DFT results

Within PET-MAD-S 1.6 (machine-learned potential), NaBiSeTe (space group R3m) is found to have an incompressibility of 32 GPa.

Experiment gives unstrained V2MgO4 (Fd-3m) a volume of 10.66 Å³/atom (diffraction). Within CHGNet 0.3.0 (machine-learned potential), V$_2$MgO$_4$ (space group I4$_1$/amd) (-0.5% biaxial strain in the (001) plane) is found to have a volume of 11.3 Å^3/atom.

In the lab, unstrained ScTe (P63/mmc) shows a volume of 24.71 Å³/atom (293 K, diffraction). Within r2SCAN, ScTe (space group P63/mmc) (+1% uniaxial strain along [0001]) is found to have a volume of 25.6 Å^3/atom.

Within GW (G0W0 from PBE), Pb$_2$RbPBr$_2$ (space group P$\bar{6}$m2) (-1% biaxial strain in the (0001) plane) is found to have a theoretical energy band gap of 0.74 eV.